DFT results

When Cd5Se4Te [R3m] is calculated with B1WC, the computed minimum direct band gap is 0.802 eV. Measurements on CdSe0.8Te0.2 (alloy, P63mc) find a band gap of 1.56 eV (film, optical absorption).

We ran r2SCAN on ZnIn₃SbTe₄ [P1, triclinic] (cell parameters taken from ZnIn₃AsTe₄) and found that its lowest zone-centre optic mode frequency (negative when imaginary) is 52.83 cm⁻¹.